Computed values

Formula	Symmetry	Case	Method	Remark	Result	lab value
ordered Hf0.5Zr0.25Ti0.25S2	P2/m	uniaxially strained by +3% along [010]	PBE+D3(BJ)	-	lattice constant a 8.286 Å; lattice constant b 3.668 Å; lattice constant c 8.414 Å; density 4.900 g/cm³; mean distance to the nearest neighbour 2.496 Å; shortest distance from Zr to its first shell of neighbours 2.554 Å	-
Ge2BiSb3Te8	Cm	at a pressure of 3 GPa	PET-OMat-S (machine-learned potential)	-	volume 28.8 Å³ per atom	-
ordered Sn0.3Ge0.6Si0.1	R3m	-0.5% (0001) biaxial strain	LDA	-	volume 25.6 Å³ per atom	-
Co2MoVP4	P-6m2	uniaxially strained by -1.5% along [0001]	MACE-MPA-0 (machine-learned potential)	-	energy relative to the unstrained cell 2.363 meV/atom; uniaxial stress, positive in tension -3.950 GPa	-
Mn2Sn3Ge	I41/amd	-	PBE	-	largest spin moment on one atom 3.580 μB	-
willemite-II silicon nitride	I-43d	-	PBE	-	theoretical band gap 4.06 eV	Si3N4 (amorphous): band gap = 5.0 eV (stoichiometric)
HfSSe	C2/m	at a pressure of 3 GPa	rev-vdW-DF2	-	volume 22.1 Å³ per atom	-
ordered InGa0.5Al0.5Se3	Cm	-	HSE06@PBE	-	theoretical band gap 1.04 eV	-
Cd3Pb2SiCl18	-	2D sheet	r²SCAN	-	energy of formation -1.07 eV per atom	-
anti-Ruddlesden-Popper Ca4Sb2O	I4/mmm	+1.6% (001) biaxial strain	CHGNet 0.3.0 (machine-learned potential)	-	volume 26.1 Å³ per atom	unstrained Ca4Sb2O (I4/mmm): volume = 25.53 Å³/atom (diffraction)
ruthenium aluminide	Pm-3m	using the NiAl cell parameters	PBE	-	density of states within about 0.2 eV of the Fermi level 0.685 states/eV per atom	-
TaAs	I41md	-	rev-vdW-DF2	-	lowest optical phonon at the zone centre (negative if imaginary) 121.5 cm⁻¹	-
InAlO3	R3c	-	SevenNet-l3i5 (machine-learned potential)	without LO-TO splitting	top optical phonon 669 cm⁻¹	-
ScSi2NbO8	I-4m2	-	r²SCAN	doubtful: it includes the strain energy of another functional's geometry	energy of formation -3.14 eV per atom	-
Bi3AlO6	R3	+3% (0001) biaxial strain	PBE+D3(BJ)	-	theoretical band gap 2.13 eV	-
ordered NiSi0.5Ge0.5	Pmc2_1	under uniaxial strain of -2.25% in the [010] direction, other dimensions fixed	PBEsol	-	density of states within about 0.2 eV of the Fermi level 0.282 states/eV per atom	-
wurtzite Si0.5Ge0.5	P6_3mc	+4.5% (0001) biaxial strain	Tersoff (force field)	-	volume 22.8 Å³ per atom	-
ordered Hf0.5Zr0.5	P-6m2	+1.5% (0001) biaxial strain	PET-OMat-S (machine-learned potential)	without LO-TO splitting	top optical phonon 122 cm⁻¹	-
ordered Sn1.5Ge1.5N4	Pm	-1% (001) biaxial strain	PBEsol	-	volume 14.0 Å³ per atom	-
Sn4SiC3	Pmm2	at a pressure of 2 GPa	rVV10	-	longest distance from Sn to its first shell of neighbours 3.006 Å; change in volume -3.236 %	-
Ga3Al3As5Sb	P3m1	-	PET-OMat-S (machine-learned potential)	-	shear modulus (Hill average) 34.62 GPa; Young's modulus (Hill average) 86.78 GPa; elastic constant C11 105.8 GPa; elastic constant C12 37.80 GPa; elastic constant C13 28.93 GPa; elastic constant C33 124.9 GPa	-
ScGa2PO7	Cm	uniaxially strained by +1.5% along [010]	HSE06	-	theoretical band gap 6.07 eV	-
Al3PAs2	Imm2	-	PET-MAD-S 1.6 (machine-learned potential)	without LO-TO splitting	top optical phonon 413 cm⁻¹	-
Au2CuSn3	Cm	-2% (010) biaxial strain	r²SCAN	doubtful	density of states within about 0.4 eV of the Fermi level 0.347 states/eV per atom	-